| Compound | Symmetry | Method | Result | expt. |
|---|---|---|---|---|
| ordered Rb0.5K0.5VO3 | No. 15 | DFT-r2SCAN | distance to the next valence band 0.00 eV | - |
| Ge2 Mn2 Yb1 | No. 139 | DFT-r2SCAN | largest spin moment within a sphere 3.57 μB | ordered moment = 3.03 μB (for Mn, at 10 K, by neutron diffraction, on a powder) |